Computed values

Crystal & Symmetry & System & Theory & Remark & Result & experiment \\
\hline
Mg$_{3}$S$_{2}$Se(010) surface & Cc & 18.3 Å thin film & HSE06 & - & computed minimum direct band gap 4.018 eV & - \\
FrAsH & C2/m & - & PBEsol & - & computed minimum direct band gap 0.570 eV & - \\
calcium bismuth oxide (CaBi$_{2}$O$_{4}$) & C2/m & (010)-oriented surface, 8.8 Å thin film & HSE06 & - & computed minimum direct band gap 3.247 eV & - \\
Hf$_{2}$N$_{2}$O(010) surface & P2$_{1}$/m & 3.4 Å thin film & PBEsol & - & computed minimum direct band gap 2.101 eV & - \\
mercury nitride (HgN$_{2}$) & C2/m & - & HSE03 & - & computed minimum direct band gap 1.384 eV; direction-averaged hole mass m$_{h}$ (harmonic mean) 0.430 mₑ & - \\
CaB$_{2}$C$_{2}$(100) surface & I4/mcm & 8.0 Å thin film & HSE12 & - & computed minimum direct band gap 2.830 eV & - \\
ScSH(11-20) surface & P-6m2 & 5.2 Å thin film & HSE03 & - & computed minimum direct band gap 1.607 eV & - \\
CoPSe & Pbca & - & HSE06 & - & computed minimum direct band gap 1.783 eV & - \\
scandium selenide (Sc$_{2}$Se$_{3}$) & Fddd & (001)-oriented surface, 11.4 Å thin film & HSE06 & - & computed minimum direct band gap 2.099 eV & bulk Sc2Se3 (Fddd): band gap 2.13 eV \\
barium strontium silicide (BaSrSi) & Pnma & (100)-oriented surface, 8.4 Å thin film & r2SCAN & - & computed minimum direct band gap 0.294 eV & - \\
calcium cadmium iodide (Ca$_{2}$CdI$_{6}$) & P-31m & sheet, thickness of 2 layers & rVV10 & - & computed minimum direct band gap 2.468 eV & - \\
barium titanium oxide (BaTiO$_{3}$) & C2/c & (001)-oriented surface, 8.9 Å thin film & HSE06 & - & computed minimum direct band gap 5.171 eV & bulk BaTiO3 (tetragonal, P4mm): smallest direct gap 3.05 eV (single crystal, 298 K, from k^2 extrapolation, optical absorption edge) \\
strontium zirconium oxide (Sr$_{2}$ZrO$_{4}$) & Pbam & (010)-oriented surface, 10.2 Å thin film & HSE06 & - & computed minimum direct band gap 4.238 eV & - \\
Ga$_{3}$InN$_{2}$As$_{2}$(11-20) surface & P3m1 & 3.6 Å thin film & TM & - & computed minimum direct band gap 1.957 eV & - \\
O3-NiO$_{2}$ & - & sheet, thickness 1 layer & HSE12 & - & computed minimum direct band gap 3.667 eV; direction-averaged hole mass m$_{h}$ (harmonic mean) 1.576 mₑ & - \\
scheelite-type ScLiF$_{4}$ & - & - & HSE06 & - & computed minimum direct band gap 8.880 eV & - \\
CaMg$_{2}$PBi(11-20) surface & P3m1 & 4.5 Å thin film & PBEsol & - & computed minimum direct band gap 1.226 eV & - \\
Sr2GeO4 & Fddd & (010) surface, 13.0 Å film & HSE06 & - & computed minimum direct band gap 4.154 eV & - \\
zinc telluride (ZnTe) & R-3m & sheet, thickness of 2 layers & HSE06+D3 & - & computed minimum direct band gap 1.831 eV; direction-averaged hole mass m$_{h}$ (harmonic mean) 0.244 mₑ & bulk ZnTe (F-43m): band gap 2.39 eV (2 K) \\
Ga$_{2}$TeSe & P3m1 & sheet, thickness 1 layer & PBE0@PBE & - & computed minimum direct band gap 2.714 eV & GaTe0.5Se0.5 (alloy, monoclinic, C2/m): band gap 1.8 eV (nanostructure, photoluminescence) \\
NaBGeO$_{4}$(100) surface & I-4 & 12.1 Å thin film & HSE06 & - & computed minimum direct band gap 3.994 eV & - \\
Ba2ThAg2Se5 & C2/m & (010) surface, 4.3 Å film & MS1 & - & computed minimum direct band gap 2.321 eV & - \\
YHOSe & P21/m & (110) surface, 12.5 Å film & LDA & - & computed minimum direct band gap 1.814 eV & - \\
SrZrPI & R3m & (11-20) surface, 8.1 Å film & HSE06 & - & computed minimum direct band gap 0.287 eV & - \\
MgSeO4 & I-4 & - & PBEsol & - & computed minimum direct band gap 4.183 eV & - \\
francium sodium iodide (Fr$_{2}$Na$_{3}$I$_{5}$) & C2/m & (010)-oriented surface, 7.4 Å thin film & HSE03 & - & computed minimum direct band gap 3.468 eV & - \\
strontium calcium telluride (SrCaTe$_{4}$) & P4/nbm & (100)-oriented surface, 3.4 Å thin film & HSE06 & - & computed minimum direct band gap 1.576 eV & - \\
RbK2Bi & P-6m2 & (11-20) surface, 12.4 Å film & HISS+SOC & doubtful: the gap is so narrow that the bands may be crossed or inverted & computed minimum direct band gap 0.182 eV & - \\
lithium strontium tin selenide (Li$_{2}$SrSnSe$_{4}$) & I-42m & (100)-oriented surface, 7.0 Å thin film & HSE06 & - & computed minimum direct band gap 3.182 eV & - \\
cadmium hafnium fluoride (CdHfF$_{6}$) & Fm-3m & (001)-oriented surface, 12.6 Å thin film & HISS+SOC & - & computed minimum direct band gap 8.584 eV & - \\
CuSbS$_{2}$(110) surface & C2/c & 14.7 Å thin film & HSE06 & - & computed minimum direct band gap 0.949 eV & bulk CuSbS2 (Pnma): smallest direct gap 1.6 eV (300 K, optical absorption) \\
α-RuP$_{4}$(010) surface & - & 9.3 Å thin film & GW (G0W0 from r2SCAN) & - & computed minimum direct band gap 0.960 eV & bulk RuP4 (r, CdP4 type, P21/c): band gap 0.38 eV (powder, 300 to 500 K, thermal gap, twice the resistivity activation energy, resistivity vs temperature) \\